First-principles data

DFT (PBEsol) gives LuNi2B2C in I4/mmm (+0.5% uniaxial strain along [001]) a phonon-limited resistivity at 300 K of 39.3 μΩ cm. When unstrained LuNi2B2C (I4/mmm) is measured, the resistivity is 47 μΩ cm (single crystal, 300 K).
DFT (PBEsol) gives YCuNiB2C in I-4m2 a phonon-limited resistivity at 300 K of 29.4 μΩ cm.
DFT (PBEsol) predicts that BaMgAl3 in I-4m2 (lattice fixed to that of BaMgGa3) has a phonon-limited resistivity at 300 K of 19.0 μΩ cm.
r2SCAN meta-GGA predicts that Lu4CNO2 in I4/mmm has a phonon-limited resistivity at 300 K of 17.7 μΩ cm.
r2SCAN meta-GGA predicts that YNi4Si in Cmmm (on the lattice of YNi4Al) has a phonon-limited resistivity at 300 K of 17.2 μΩ cm.
DFT (PBEsol) predicts that LaNiCu2 in R3m has a phonon-limited resistivity at 300 K of 24.6 μΩ cm.
DFT (PBEsol) gives MgCu5 in P-62m a phonon-limited resistivity at 300 K of 3.6 μΩ cm.
DFT (PBEsol) gives Ti5Cu3 in P4/mmm a phonon-limited resistivity at 300 K of 37.7 μΩ cm.
DFT (PBEsol) gives L11 PtPd in R-3m a phonon-limited resistivity at 300 K of 8.1 μΩ cm.
DFT (PBEsol) predicts that TiTa3Nb2N6 in R32 has a phonon-limited resistivity at 300 K of 23.6 μΩ cm.
r2SCAN meta-GGA gives Y3PtGa3Si2 in P-62m a phonon-limited resistivity at 300 K of 63.1 μΩ cm.
r2SCAN meta-GGA gives W3TiC4 in Cmm2 a phonon-limited resistivity at 300 K of 49.2 μΩ cm.